{"formula": "Mo₂AgLuO₈", "sg": "P3̄m1", "xc": "HSE06+BSE", "remark": "doubtful", "electron–hole binding energy of the lowest direct excitonic state [eV]": 1.906, "E_opt (first bright exciton) [eV]": 3.615, "BSE refractive index at 589 nm": 1.957}
{"formula": "HfSi3S8", "sg": "C2/m", "xc": "TPSS", "harmonic average of the effective mass of holes over crystal directions [m₀]": 0.555}
{"formula": "AuCaBa₆", "sg": "I4/mmm", "xc": "PET-MAD-S 1.6 (machine-learned potential)", "formation energy [eV per atom]": -0.06}
{"formula": "AgP₃O₈", "sg": "C2/m", "xc": "PBEsol", "median energy of optical transitions [eV]": 11.05}
{"formula": "MnGa4", "sg": "Im-3m", "case": "-1% biaxial strain in the (110) plane", "xc": "LDA", "remark": "not the ground state", "volume [Å^3/atom]": 16.1}
{"formula": "C₁₄H₆Br₂O₂", "sg": "P1̄", "case": "at 6 GPa", "xc": "HSE06+D3(BJ)", "remark": "doubtful", "harmonic average of the effective mass of holes over crystal directions [m₀]": 3.855}
{"formula": "NiAs-type SnAu", "xc": "WC", "volume [Å^3/atom]": 22.7, "experiment": "volume = 22.35 Å³/atom (diffraction)"}
{"formula": "PbCoRuO₆", "sg": "P312", "case": "-0.75% uniaxial strain along [0001]", "xc": "PBEsol", "DOS near EF (about ±0.2 eV) [states/eV per atom]": 0.424, "spin polarization near EF [%]": 40.04, "maximum atom-resolved spin moment [Bohr magnetons]": 0.631, "strain energy per atom [meV/atom]": 0.244, "uniaxial stress (+ tensile, − compressive) [GPa]": -0.488}